Computed values

## FePtCu2 (I-4m2, no. 119)
TASK results
calculated band gap: 0.00 eV

## Hf5AlRh4 (P4/mmm, no. 123), pressurized to 6 GPa
PBEsol+DMFT results
calculated band gap: 0.00 eV

## BaGa6 (Cmcm, no. 63)
HSEsol results
calculated band gap: 0.00 eV

## YbPt (Pm-3m, no. 221), (111)-plane biaxial strain: +1.2%
GGA-PBEsol results
remark: 4f levels left out
calculated band gap: 0.00 eV

## GeSeTe (I212121, no. 24)
GGA-PBEsol results
remark: doubtful: it relaxed to a cell whose proportions differ from the given one's by over 8%
calculated band gap: 0.27 eV

## Ir3Te4 (R-3m), +1.6% biaxial strain in the (11-20) plane, other dimensions held
r²SCAN results
calculated band gap: 0.00 eV

## Fe5Ni4Si3 (Imm2), Imm2 order with 83% unlike pairs
PBEsol+DMFT results
calculated band gap: 0.00 eV

## VCrC (P-31m, no. 162), with the lattice vectors of VCrN
GGA-PBEsol results
calculated band gap: 0.00 eV

## Ni3Al3Si (R-3m, no. 166)
GGA-PBEsol results
calculated band gap: 0.00 eV

## Co2NiSi2 (R3m, no. 160)
AM05 results
calculated band gap: 0.00 eV

## SrCuNi2F8 (Cmmm, no. 65)
GGA-PBEsol results
calculated band gap: 0.00 eV

## Fe5Al3 (Cmmm, no. 65), uniaxially strained by +1.5% along [001], zero transverse strain
HSE results
calculated band gap: 0.00 eV

## Mg2Sc2Pd3Pt9 (Cm, no. 8), ordered Cm structure with 33% unlike-atom pairs
HSE results
calculated band gap: 0.00 eV

## AsS2 (C2/m, no. 12), uniaxially strained by +2% along [010], zero transverse strain
evGW0@PBEsol results
calculated band gap: 1.42 eV

## BiNbO4 (I41/a, no. 88)
HSE results
calculated band gap: 4.14 eV
experiment: BiNbO4 (Pnna): band gap 3.08 eV (powder, diffuse reflectance)

## Cu2InAlS2Se2 (P1), at 3 GPa
SCAN0 results
calculated band gap: 2.80 eV

## C6H2B2Cl2Se4 (P-1, no. 2), (001)-plane biaxial strain: -1%
r2SCAN+rVV10 results
calculated band gap: 3.12 eV

## ZrRuSi (P-62m, no. 189), strained +2.4% in shear between [1-100] and [0001]
r²SCAN results
calculated band gap: 0.00 eV
experiment: unstrained ZrRuSi (Fe2P type, P-62m): band gap 0 eV (a metal, no gap)

## BaTa4S6 (P4/mmm, no. 123)
HSEsol results
calculated band gap: 0.00 eV

## GaAl5As6 (Pmm2), +2.4% biaxial strain in the (001) plane, other dimensions held
r²SCAN results
calculated band gap: 1.70 eV

## FrK2NbO4 (I-42m, no. 121)
r²SCAN results
calculated band gap: 4.26 eV

## CdSbO2Cl (C2/m, no. 12)
HSE results
calculated band gap: 3.15 eV

## In3Al3P5Sb (P3m1, no. 156), (10-10)-plane biaxial strain: -3%
HSE results
calculated band gap: 0.00 eV

## BeHg3S4 (P-43m), +2.4% biaxial strain in the (001) plane
M06-SX results
calculated band gap: 1.47 eV